[DD-r²SCANH] BaTiTa2O8 (P-3m1): calculated minimum direct band gap = 5.995 eV
[DFT (PBEsol)] tetragonal Ga1 Li1 S2 (I4̄2d): calculated minimum direct band gap = 2.995 eV [expt.: Ga1 Li1 S2 (Pna21): band gap 3.93 eV (300 K, optical absorption)]